Calculated properties

compound & space group & system & method & remark & result & lab value \\
\hline
YMgScSe$_4$ & #74 & at T = 600 K & r²SCAN+rVV10 & - & median free path of the heat carriers 44 nm; thermal-conductivity-weighted median phonon group velocity 2.2 km/s; τ$_{median}$ of heat-conducting phonons 17 ps & - \\
Ga$_2$Se$_5$ & #87 & - & r²SCAN+rVV10 & - & rms thermal displacement of Ga atoms parallel to c at 298 K 0.085 angstrom; rms displacement of Ga perpendicular to c at 298 K 0.114 angstrom; rms thermal displacement of Se atoms parallel to c at 298 K 0.097 angstrom; rms displacement of Se perpendicular to c at 298 K 0.109 angstrom & - \\
Ca$_3$AlSb$_3$ & #62 & at T = 300 K & r²SCAN+rVV10 & - & lattice thermal conductivity along the a axis 1.8 W/m-K; κ$_{lat}$ (b axis) 2.8 W/m-K; lattice thermal conductivity along the c axis 1.2 W/m-K & - \\
Pd$_3$Ga$_7$ & #229 & - & r²SCAN+SOC & The undoped crystal's own electrons and holes change the coefficient by 10 μV/K or more up to 10²¹ per cm³ at 300 K, up to 10²¹ at 600 K and up to 10²¹ at 900 K, and the second set's often at heavier doping and lower temperature too. Those values hang on the overlap, and on giving electrons and holes the same relaxation time. HSE06 gives these bands no gap & n$_i$(300 K) 2.6e+21 cm⁻³; n$_i$(600 K) 2.7e+21 cm⁻³; n$_i$(900 K) 2.7e+21 cm⁻³ & - \\
Ba$_4$TeSe$_3$ & #47 & - & r²SCAN+rVV10 & - & root-mean-square displacement of Ba along one axis at 298 K 0.109 angstrom; root-mean-square displacement of Te along one axis at 298 K 0.106 angstrom; root-mean-square displacement of Se along one axis at 298 K 0.112 angstrom & - \\
BeTe (beryllium telluride) & #216 & p-type carriers & PBEsol on HSE06 bands+SOC & - & ħω_max 66 meV & - \\
SrHgGeSe$_4$ & #40 & - & r²SCAN+rVV10 and r²SCAN & - & strongest IR peak position 297 1/cm; integrated IR intensity (strongest peak) 127 km/mol; ΣI_IR 1248 km/mol; maximum polar-mode LO frequency ω$_{LO}$ 306 1/cm & - \\
KY(NH$_2$)$_4$ & #15 & - & HSE & - & ε$_{inf}$ 2.65; refractive index (RI) 1.63; optical anisotropy Δn 0.053; normal-incidence reflectance below the band gap 0.057; α$_e$ 13.0 Å³ per formula unit & - \\
SrHfSiO$_5$ & #15 & n-type carriers & r²SCAN+SOC & - & peak thermoelectric power factor per relaxation time at 300 K 3.4 ×10¹⁰ W/(m K² s); peak thermoelectric power factor per relaxation time at 600 K 9.9 ×10¹⁰ W/(m K² s); peak thermoelectric power factor per relaxation time at 900 K 18 ×10¹⁰ W/(m K² s) & - \\
15R-SiC & R3m & holes & HSE06+SOC & - & Seebeck coefficient α for a doping density of 1e+18/cm³ at 900 K 734 μV/K; Seebeck coefficient α for a doping density of 1e+19/cm³ at 900 K 536 μV/K; Seebeck coefficient α for a doping density of 1e+20/cm³ at 900 K 339 μV/K; Seebeck coefficient α for a doping density of 1e+21/cm³ at 900 K 152 μV/K & - \\
Zn$_3$InAlSe$_6$ & #146 & - & r²SCAN and r²SCAN+rVV10 & - & static dielectric constant ε$_0$ 9 & - \\
GeB$_4$O$_7$ & #31 & n-type carriers & HSE06+SOC & - & Seebeck coefficient α for a doping density of 1e+18/cm³ at 900 K -617 μV/K; Seebeck coefficient α for a doping density of 1e+19/cm³ at 900 K -419 μV/K; Seebeck coefficient α for a doping density of 1e+20/cm³ at 900 K -227 μV/K; Seebeck coefficient α for a doping density of 1e+21/cm³ at 900 K -75 μV/K & - \\
Na$_3$IrH$_6$ & #62 & - & r²SCAN & - & static dielectric constant ε$_0$ 8 & - \\
LaRu2Si2 & I4/mmm & - & r²SCAN & - & ω$_{max}$ 396 1/cm; DOS-weighted average phonon frequency ω$_{av}$ 229 1/cm; Debye temperature θ$_D$ from the average phonon frequency 438 K; largest phonon band gap 85 1/cm; zero-point vibrational energy (ZPVE) 42.5 meV/atom; specific heat c$_v$ at 298 K 0.279 J/(g K) & Debye temperature = 320 K (polycrystal, calorimetric, low-temperature specific heat) \\
Ca2Hf3O8 & C2/m & at 600 K & r²SCAN & - & median free path of the heat carriers 26 nm; thermal-conductivity-weighted median phonon group velocity 2.8 km/s; τ$_{median}$ of heat-conducting phonons 9.1 ps & - \\
NaYbSiO$_4$ & #62 & at T = 600 K & r²SCAN & - & third-order force as a percentage of the second-order force for classical thermal displacements 21; percentage contribution of four-phonon processes to the scattering of heat-carrying phonons 10; wave-like tunneling share of κ$_L$ in percent 14 & - \\